DFT (PBEsol) gives CuGaS$_4$Zn$_2$ [I-42m] (under uniaxial strain of -0.75% in the [001] direction) (remark: doubtful) a static dielectric constant of 10.

DFT (PBEsol) gives wurtzite cadmium monoxide (+2% equibiaxial strain in (0001)) a calculated band gap of 0.0 eV. In the lab, unstrained CdO (rock-salt, Fm-3m) shows a band gap of 0.8 eV (298 K, indirect).

r2SCAN meta-GGA gives Ti2NbN3 [I4/mmm] (+1.5% biaxial strain in the (001) plane) a calculated band gap of 0.0 eV.

DFT (PBE) predicts that NSn [Fm-3m] has a volume of 15 Å³ per atom.

DFT (PBE) predicts that MnPRu [Pnma] has a volume of 13 Å³ per atom.

GFN1-xTB (tight binding) predicts that AlAsGa$_2$P$_2$ [Imm2] has a lowest optical phonon at the zone centre (negative if imaginary) of 72.62 cm⁻¹.

r²SCAN+rVV10 predicts that a sheet of SnPt2S2Te3Se (+2.4% uniaxial strain along a shortest lattice vector) (remark: doubtful) has an ionization energy of 5.6 eV.

r²SCAN+rVV10 gives Ge2SnSiO8 [Pmmm] (remark: doubtful: it includes the strain energy of another functional's geometry) a formation energy of -2.1 eV per atom.

DFT-LDA gives elemental iodine (I) [Fmmm] a calculated band gap of 0.0 eV. In experiments on I (Cmce), the band gap is 1.25 eV.

MACE-MPA-0 (machine-learned potential) predicts that CuMo$_6$Pt [Pm-3] has a longitudinal speed of sound in a polycrystal of 6.016 km/s, a transverse speed of sound in a polycrystal of 2.699 km/s and an elastic Debye temperature of 363.9 K.

PW91 predicts that ScNb2 [P63/mmc] has a density of states within about 0.2 eV of the Fermi level of 1.211 states/eV per atom.

DFT (PBE) predicts that Al$_3$CuIn$_2$O$_8$ [Cm] (-0.8% equibiaxial strain in (001)) has a lattice constant a of 16.97 Å, a lattice constant b of 3.244 Å, a lattice constant c of 5.792 Å, a density of 5.255 g/cm³, a mean distance to the nearest neighbour of 1.898 Å and a shortest distance from In to its first shell of neighbours of 2.137 Å.

PBE+D3(BJ) predicts that ordered WS$_{1.75}$Te$_{0.25}$ [P3m1] has a volume of 18 Å³ per atom.

PET-OMat-S (machine-learned potential) gives V3W4N7 [P3m1] (+1.6% uniaxial strain along [0001]) a volume of 10 Å³ per atom.

DFT (PBEsol) predicts that ordered Au$_2$Sb$_{0.75}$As$_{0.25}$ [P4mm] has a volume of 20 Å³ per atom.

DFT (PBE) gives a two-dimensional (2D) nanosheet of Bi$_2$Br$_2$SnZr a mean distance to the nearest neighbour of 2.918 Å, a height between the outermost atoms of 4.021 Å, a lattice constant a of 3.499 Å, a lattice constant b of 7.840 Å and a mean distance from the Sn site to its 8 nearest neighbours of 3.213 Å.

MACE-MPA-0+D3(BJ) (machine-learned potential) gives Cd$_2$HgS$_6$Zn$_3$ [P3m1] an elastic constant C44 of 12.96 GPa.

r2SCAN meta-GGA gives MnFePd6 [Fm-3m] (+3% biaxial strain in the (001) plane, other dimensions held) (remark: doubtful) a spin polarisation near the Fermi level of -40.94 %.

DFT (PBEsol) gives Sn4SeS3 [Pm-3m] a volume of 24 Å³ per atom.

r²SCAN+D3(BJ) gives hafnium(III) chloride (HfCl$_3$) [P6$_3$/mcm] (at 2 GPa) a calculated band gap of 0.0 eV.

r2SCAN meta-GGA gives HgI$_4$Na$_2$ [I-4] (+2% equibiaxial strain in (001)) a volume of 44 Å³ per atom.

PBE+D3(BJ) gives hafnium(IV) telluride (HfTe$_2$) [P-3m1] (-1% equibiaxial strain in (0001)) a strain normal to the (0001) plane of 0.488 %.

DFT (PBE) gives Ba$_2$NbO$_6$Zr [P4/mmm] a bulk modulus of 158 GPa.

MACE-MPA-0 (machine-learned potential) predicts that CoRu [R-3m] has an energy relative to the P3m1 structure of 74.87 meV/atom.

DFT (PBE) predicts that Co$_2$CuRu$_3$ [Pm] (-3% uniaxial deformation along [010], cell otherwise fixed) has a mean distance to the nearest neighbour of 2.516 Å, a shortest distance from Co to its first shell of neighbours of 2.475 Å and a longest distance from Co to its first shell of neighbours of 2.742 Å.

PBE+D3(BJ) gives MoNbS$_2$Se$_2$ [P3m1] a volume of 19 Å³ per atom.

DFT (PBEsol) gives OPb$_6$ [P-31c] (-3% equibiaxial strain in (0001)) (remark: doubtful) an energy relative to the unstrained cell of 9.185 meV/atom.

DFT (PBEsol) gives SiO2 [I41/amd] a volume of 9 Å³ per atom. In the lab, SiO2 (P3221) shows a volume of 12.55 Å³/atom (diffraction).

revPBE predicts that HfNb$_3$O$_8$ [Cm] (with the lattice vectors of HfTi$_3$O$_8$) has a density of states within about 0.4 eV of the Fermi level of 0.335 states/eV per atom.

DFT (PBE) gives thallium gallium selenide (TlGaSe$_2$) [I222] a formation energy of -0.3 eV per atom.

HSEsol gives Cl$_2$ILi [R-3m] a calculated band gap of 2.6 eV.

DFT-LDA predicts that Ag [Fm-3m] (at 3 GPa) has a volume of 16 Å³ per atom. Experimentally, Ag (Fm-3m) at ambient pressure has a volume of 17.05 Å³/atom (293 K, diffraction).